| Compound | Symmetry | System | Functional | Remark | Result | lab value |
|---|---|---|---|---|---|---|
| Ge1 Ni1 P2 Se6 | C2 | - | vdW-DF-C09 | - | atomic volume 22.9 Å³ per atom | - |
| Lu1 Nb1 O4 | P4̄m2 | - | DFT (PBEsol) | - | cell length a 3.535 angstrom; c-axis length 5.301 angstrom; ρ 8.322 g/cm³; average nearest-neighbour interatomic distance 2.062 angstrom | - |
| Se1 Sn3 Te2 | C2/m | - | r2SCAN meta-GGA | - | ρ 6.247 g/cm³; average nearest-neighbour interatomic distance 3.073 angstrom; cell length a 7.657 angstrom; b lattice parameter 13.29 angstrom; c-axis length 7.656 angstrom; interaxial angle β in the conventional cell 109.6 degrees | - |
| La1 Lu1 O3 | C2/m | ε_[100] = +2%, uniaxial | HSE06@PBE | - | computed energy band gap 5.70 eV | unstrained La1 Lu1 O3 (perovskite, Pnma): optical gap = 5.6 eV |
| In1 S2 Se2 Ta1 | Pm | - | DFT-LDA | doubtful: the gap is so narrow that the bands may be crossed or inverted | computed energy band gap 0.11 eV | - |
| HfZrCr4N6 | P3m1 | - | DFT (PBE) | - | net magnetization 0.84 μB per atom | - |
| C1 Hf2 N1 | P4/mmm | - | LDA (VWN) | - | electronic DOS in a window of about ±0.4 eV centered on the Fermi energy 0.228 states/eV per atom | - |
| β-TaNO | - | - | r2SCAN meta-GGA | - | cell length a 4.979 angstrom; b lattice parameter 5.043 angstrom; c-axis length 5.195 angstrom; ρ 10.89 g/cm³; average nearest-neighbour interatomic distance 2.026 angstrom; interaxial angle β in the conventional cell 99.57 degrees | a = 4.967, b = 5.035, c = 5.183 Å (baddeleyite (monoclinic), 300 K, powder XRD, on the paper's own axes) |
| Hf1 S4 Zr1 | - | sheet | HSE06@PBE | - | E_vac − E_CBM 4.80 eV | - |
| Hg3 Ni4 Sn3 | P2/m | - | PET-OMat-S (machine-learned potential) | - | VRH shear modulus G 32.78 GPa; modulus of elasticity (Hill average) 88.07 GPa; ν (Hill average) 0.343; v_L (polycrystal) 3.563 km/s; transverse elastic wave velocity in the polycrystal 1.740 km/s; Debye temperature from elastic wave velocities 220.9 K | - |
| As1 Ba1 Mg2 P1 | P4mm | - | WC | - | directional harmonic mean hole mass ⟨1/m_h*⟩⁻¹ 0.521 m₀ | - |
| Ir1 Si1 | P2₁3 | - | DFT (PBEsol) | - | cell length a 4.729 angstrom; ρ 13.84 g/cm³; average nearest-neighbour interatomic distance 2.468 angstrom; minimum distance from Si to its nearest neighbors 2.468 angstrom; distance from Si to its farthest first-shell neighbor 2.934 angstrom | Ir1 Si1 (Pnma): density = 13.1 g/cm³ |
| galena (PbS) | Fm3̄m | input structure: Pmmn, No. 59 | DFT-LDA | - | ΔE_f -0.62 eV per atom | formation enthalpy = -100.42 kJ/mol (galena, 298 K) |
| HfZr2GeO8 | I-4 | -1% biaxial strain in the (001) plane | HSE06@PBE | - | computed E_g^dir 6.475 eV | - |
| As2 Ga3 Sb1 | P3m1 | at the lattice parameters of In₃As₂Sb | DFT (PBEsol) | doubtful | electronic DOS in a window of about ±0.2 eV centered on the Fermi energy 0.067 states/eV per atom | - |
| Al2 C3 Ta5 | R3̄m | (0001) biaxial strain, ε_∥ = +2%, ε_⊥ = 0 | MACE-MPA-0 (machine-learned potential) | - | strain energy per atom 18.21 meV/atom; mean in-plane stress σ_∥ (positive = tensile) 10.07 GPa | - |